{"compound": "chalcopyrite CdSiAs2", "space_group": "I-42d", "system": "electrons", "method": "r²SCAN with spin–orbit coupling", "maximum PF/τ at 300 K [×10¹⁰ W/(m K² s)]": 11, "maximum PF/τ at 600 K [×10¹⁰ W/(m K² s)]": 40, "maximum PF/τ at 900 K [×10¹⁰ W/(m K² s)]": 79}
{"compound": "rhombohedral GeSe", "space_group": "R-3m, #166", "system": "holes in the valence band", "method": "r²SCAN with spin–orbit coupling", "remark": "The undoped crystal's own electrons and holes change the coefficient by 10 μV/K or more up to 10¹⁹ per cm³ at 300 K, up to 10²⁰ at 600 K and up to 10²⁰ at 900 K, and the second set's often at heavier doping and lower temperature too. Those values, of which some even have their sign reversed, hang on the gap, and on giving electrons and holes the same relaxation time. r2SCAN usually makes a gap too narrow. HSE06 gives these bands a gap of 0.19 eV", "thermopower S with 1e+18 carriers/cm³ at 600 K [μV K⁻¹]": -87, "thermopower S with 1e+19 carriers/cm³ at 600 K [μV K⁻¹]": -62, "thermopower S with 1e+20 carriers/cm³ at 600 K [μV K⁻¹]": 93}
{"compound": "monoclinic BaS4SrV", "space_group": "P21/m, #11", "method": "r²SCAN+rVV10", "remark": "may be too low, without LO-TO splitting", "upper limit of the phonon spectrum [cm⁻¹]": 488}
{"compound": "tetragonal ordered Mg0.5Zn0.5O", "space_group": "I-42d, #122", "method": "r2SCAN", "rate of change of the top mode's frequency with pressure [cm-1/GPa]": 7.1, "Grüneisen parameter of the highest-frequency mode": 1.75, "smallest Gruneisen parameter of phonon modes at 50 cm-1 and above": -0.5, "K0 [GPa]": 137}
{"compound": "orthorhombic AsBeGeP", "space_group": "I212121, #24", "method": "r2SCAN", "elastic tensor component C11 [GPa]": 148, "elastic tensor component C12 [GPa]": 53.0, "elastic tensor component C13 [GPa]": 51.4, "elastic tensor component C22 [GPa]": 147, "elastic tensor component C23 [GPa]": 50.6, "elastic tensor component C33 [GPa]": 151}
{"compound": "monoclinic AuS", "space_group": "C2/m, #12", "system": "at T = 600 K", "method": "r²SCAN+rVV10", "κL [W/mK]": 3.9, "isotopically pure lattice thermal conductivity [W/mK]": 3.9, "lattice thermal conductivity at a crystallite size of 100 nm [W/mK]": 3.2, "lattice thermal diffusivity (D_lat) [mm²/s]": 2.0, "isochoric heat capacity Cv [MJ/(m³ K)]": 1.91, "heat-capacity-weighted phonon–phonon linewidth in per cent of frequency": 3.3}
{"compound": "HfCl4", "space_group": "P2/c", "method": "r²SCAN+rVV10", "cohesive energy including spin-orbit coupling [eV/atom]": 4.46, "measured": "cohesive energy 4.33 eV per atom (heats of formation)"}
{"compound": "rhombohedral F3O4PSn3", "space_group": "R3, #146", "method": "r2SCAN", "remark": "without LO-TO splitting", "highest Γ-point phonon frequency [cm⁻¹]": 1045, "measured": "highest zone-centre phonon 1058 cm⁻¹ (powder, FTIR absorption in KBr)"}
{"compound": "cubic Ca6FNSi2", "space_group": "Fm-3m, #225", "method": "HSE06 with spin–orbit coupling", "undoped conductivity σ divided by scattering time τ at 300 K [×10¹⁸ per Ω m s]": 6e-06, "undoped conductivity σ divided by scattering time τ at 600 K [×10¹⁸ per Ω m s]": 0.011, "undoped conductivity σ divided by scattering time τ at 900 K [×10¹⁸ per Ω m s]": 0.17}
{"compound": "rhombohedral La3O6Y", "space_group": "R-3, #148", "system": "n-type conduction", "method": "HSE06 with spin–orbit coupling", "thermopower S with 1e+18 carriers/cm³ at 900 K [μV K⁻¹]": -554, "thermopower S with 1e+19 carriers/cm³ at 900 K [μV K⁻¹]": -357, "thermopower S with 1e+20 carriers/cm³ at 900 K [μV K⁻¹]": -171, "thermopower S with 1e+21 carriers/cm³ at 900 K [μV K⁻¹]": -52}
{"compound": "antifluorite Li2O", "system": "at T = 300 K", "method": "r2SCAN", "wavenumber below which vibrational modes carry 50% of the heat current [cm⁻¹]": 231, "wavenumber below which vibrational modes carry 90% of the heat current [cm⁻¹]": 430}
{"compound": "orthorhombic AgSeSrTe2Y", "space_group": "Cmcm, #63", "method": "r²SCAN+rVV10", "Ag rms displacement from equilibrium along a, ⟨u_a²⟩^(1/2), at 298 K [Å]": 0.136, "rms displacement of Ag along the b axis at 298 K [Å]": 0.126, "298 K rms displacement ⟨u_c²⟩^(1/2) of silver atoms [Å]": 0.123, "Sr rms displacement from equilibrium along a, ⟨u_a²⟩^(1/2), at 298 K [Å]": 0.105, "rms displacement of Sr along the b axis at 298 K [Å]": 0.117, "298 K rms displacement ⟨u_c²⟩^(1/2) of strontium atoms [Å]": 0.127}